Calculated properties

InB₃P₄ (P-43m) by DFT-LDA → bulk elastic modulus 129 GPa
PdP2 (C2/c) by DFT (PBEsol) → average nearest-neighbor distance at the 4-coordinate Pd site 2.330 Å
rock-salt NiO, +1.5% biaxial strain in the (001) plane, other dimensions held by DFT-LDA (remark: not the ground state; doubtful) → strain energy per atom 6.018 meV/atom, half-trace of the in-plane stress tensor (compression negative) 7.296 GPa
NbMoAs₂ (Pmm2), +3% biaxial strain in the (010) plane by PET-OMAD-S (machine-learned potential) → strain energy per atom 17.96 meV/atom, half-trace of the in-plane stress tensor (compression negative) 5.525 GPa
luzonite-type InGa₃As₄ by CHGNet 0.3.0 (machine-learned potential) → volume per atom 25.4 A^3/atom
Hf₂ZrTiO₈ (P2), +2% biaxial strain in the (001) plane, other dimensions held by DFT (PBEsol) → half-trace of the in-plane stress tensor (compression negative) 8.526 GPa
SnSiGe₂ (R3m) by SevenNet-l3i5 (machine-learned potential) → volume per atom 25.3 A^3/atom
rock-salt RbBr, +3% biaxial strain in the (110) plane by DFT (PBEsol) → min. optical phonon freq. at Γ (imag. as negative) 67.01 cm⁻¹, mean electronic dielectric constant ε∞ 2.561, static refractive index n(0) averaged over directions 1.600 [experimental value: unstrained RbBr (Fm-3m): electronic permittivity = 2.36 (low temperature), refractive index = 1.553 (powder, at 589 nm, grain immersion in white light)]
CdHgSTe (P3m1), +1% biaxial strain in the (0001) plane by HSE06 hybrid DFT → calculated E_gap 0.00 eV
CaCuO₂ (Cmcm) by DFT (PBE) → average DOS within approximately ±0.2 eV of the Fermi level 0.181 states/eV per atom
Ta₃NbRu₄ (I4/mmm), +3.6% uniaxial strain along [001] by MACE-MPA-0 (machine-learned potential) → volume per atom 16.4 A^3/atom
NaTaO₂S (P4/mmm) by DFT (PBEsol) → calculated E_gap 1.34 eV
wurtzite GaSb by DFT (PBE) → elastic tensor component C44 23.17 GPa, polycrystalline Poisson's ratio ν (Hill average) 0.242, estimated Vickers hardness (empirical correlation) 4.222 GPa, longitudinal wave velocity of the polycrystalline aggregate 3.938 km s⁻¹, transverse wave speed cT in a polycrystalline solid 2.297 km s⁻¹, θD^el 244.1 K [experimental value: GaSb (F-43m): Vickers hardness = 3.9 GPa, longitudinal speed of sound = 4.3 km/s, transverse speed of sound = 2.52 km/s, Debye temperature = 265 K (bulk value); GaSb (zincblende, F-43m): Poisson's ratio = 0.31]
TiSnS₄ (P-3m1) by TPSS → directionally averaged hole effective mass (harmonic mean) 0.653 m0
HfSe₂ (P6₃/mmc), at 2 GPa by r2SCAN meta-GGA → average DOS within approximately ±0.2 eV of the Fermi level 0.119 states/eV per atom
ScIn₂AlN₄ (Fmmm) by PBE0 → calculated E_gap 2.68 eV
V₂InC (P6₃/mmc), +3% biaxial strain in the (0001) plane by DFT (PBEsol) → volume per atom 13.4 A^3/atom
2H-WS₂, at 1 GPa by rev-vdW-DF2 → unit-cell edge length a 3.162 Å, length of lattice vector c 12.21 Å, volumetric mass density 7.791 g/cc, average nearest-neighbor distance ⟨dNN⟩ 2.413 Å, minimum distance from W to any other atom 2.413 Å [experimental value: WS2 (2H, P63/mmc) at ambient pressure: a = 3.15, c = 12.27 Å; WS2 (hexagonal, P63/mmc) at ambient pressure: density = 7.5 g/cm³ (298 K)]
KGaF₄ (I-4m2) by DFT (PBEsol) → directionally averaged hole effective mass (harmonic mean) 3.721 m0
MgCd2ZnO4 (P3m1), -1.5% biaxial strain in the (0001) plane by DFT (PBEsol) → unit-cell edge length a 3.345 Å, length of lattice vector c 11.38 Å, volumetric mass density 5.702 g/cc, average nearest-neighbor distance ⟨dNN⟩ 2.036 Å, shortest O–neighbor distance in the first coordination shell 1.938 Å, longest O–X distance (X = first-shell neighbor) 2.196 Å
Ir2Co3Al5 (P-6m2) by DFT (PBE) → volumetric mass density 8.235 g/cc, average nearest-neighbor distance ⟨dNN⟩ 2.583 Å, unit-cell edge length a 2.731 Å, length of lattice vector c 21.73 Å, average nearest-neighbor distance at the 12-coordinate Ir site 2.667 Å
W2MoS3Se3, sheet by DFT (PBEsol) (remark: doubtful) → ionization energy 5.48 eV
RbFeSn3O8 (Cm) by PBE+U → largest on-site spin moment 4.300 Bohr magnetons
AgBiGe2P4 (I-4) by DFT (PBE) → volume per atom 24.0 A^3/atom